First-principles data

monoclinic FeCoSn₂ [P2₁]; SevenNet-l3i5 (machine-learned potential) (remark: without LO-TO splitting); highest phonon wavenumber at q = 0 (without LO–TO splitting) 227 cm^-1
orthorhombic ZnVO₃ [Cmcm]; DFT (PBEsol); magnetic moment 0.20 μB/atom
orthorhombic CTiO₄ [Cmmm]; DFT (PBEsol); min. optical phonon freq. at Γ (imag. as negative) -754.7 cm^-1
ScInN2 [P4/mmm], +0.5% uniaxial strain along [110]; r2SCAN0; theoretical minimum vertical band gap 2.967 eV
Ta6WGe7 [C2/m]; SCAN (remark: doubtful: it includes the strain energy of another functional's geometry); E_f 0.03 eV/atom
monoclinic AlCl₃ [C2/m], +0.5% uniaxial deformation along [010]; PBE+D3(BJ); unit-cell parameter a 5.926 Å; lattice parameter b 10.32 Å; lattice constant c 6.171 Å; mass density 2.467 g cm⁻³; average nearest-neighbor distance 2.329 Å; smallest first-neighbour distance of chlorine 2.327 Å [lab value: AlCl3 (C2/m): a = 5.914, b = 10.234, c = 6.148 Å (diffraction structure refinement, on the paper's own axes); unstrained AlCl3 (C2/m): density = 2.44 g/cm³ (288 to 298 K)]
monoclinic ordered In₀.₇₅Ga₀.₂₅Te₀.₂₅Se₀.₇₅ [Cm]; LAK; average electron effective mass 0.14 m_0
PbSi4C5 [I-4m2]; PET-MAD-S 1.6+D3(BJ) (machine-learned potential); elastic tensor component C44 163.1 GPa; Poisson's ratio from the Hill-averaged bulk and shear moduli 0.206; speed of sound (longitudinal, polycrystalline) 8.333 km/s; aggregate shear-wave velocity VS 5.068 km/s; θD from the mean sound velocity 735.6 K
Ruddlesden-Popper Sr₂ZrO₄; MS2; hole eff. mass (directional harmonic avg.) 1.481 m_0
NaCl-type InAs; DFT (PBEsol); unit-cell parameter a 5.654 Å; mass density 6.971 g cm⁻³; average nearest-neighbor distance 2.827 Å; smallest first-neighbour distance of indium 2.827 Å; distance from In to its farthest first-shell neighbor 2.827 Å [lab value: InAs (cubic, F-43m): density = 5.67 g/cm³ (298 K)]
tetragonal Ba₂ZrSnO₆ [P4/mmm], -1.5% (100) biaxial strain; DFT (PBEsol); static dielectric constant κ 30.9
trigonal WTi₃Se₂Te₆ [P3m1]; rev-vdW-DF2; E_f -0.57 eV/atom
orthorhombic HfV₂O₆ [C222], -2% (100) biaxial strain; SevenNet-l3i5 (machine-learned potential); V/N 21.0 Å³ per atom
orthorhombic Rb₂Pd₃Te₄ [Fddd]; HSE06 hybrid DFT; theoretical electronic band gap 1.00 eV
monoclinic Al₆P₂As₃Sb [Cm], +1.6% uniaxial deformation along [001]; PET-MAD-S 1.6 (machine-learned potential) (remark: without LO-TO splitting); highest phonon wavenumber at q = 0 (without LO–TO splitting) 391 cm^-1
LuInGa2O6 [Cm]; DFT (PBEsol); ⟨d⟩ from the Lu site to its 6 NNs 2.197 Å
cubic ordered GaSb₀.₂₅As₀.₇₅ [P-43m]; PBE+D3(BJ); V/N 24.6 Å³ per atom
ordered GeS₀.₂₅Se₀.₂₅Te₀.₅, atomically thin sheet, +1% equibiaxial in-plane strain; HSE06@PBE; theoretical electronic band gap 0.93 eV
orthorhombic Ga₂NP [Pmn2₁]; PET-OMat-S (machine-learned potential); V/N 15.9 Å³ per atom
marcasite-type OsP₂; PET-MAD-S 1.6 (machine-learned potential) (remark: without LO-TO splitting); highest phonon wavenumber at q = 0 (without LO–TO splitting) 544 cm^-1
tetragonal Sr₂TiNbSe₆ [P4/mmm]; DFT (PBE); V/N 26.1 Å³ per atom
trigonal Co₃Fe [P-3m1], with the lattice vectors of Co₃Al; DFT (PBEsol); magnetic moment 1.86 μB/atom
GaSi11 [Cm]; DFT (PBEsol) (remark: doubtful); N(E) within ~0.4 eV of EF 0.311 states/eV per atom
HfW₂S₃Se₃, atomically thin sheet, +0.5% equibiaxial in-plane strain; HSE06@PBE; theoretical electronic band gap 0.76 eV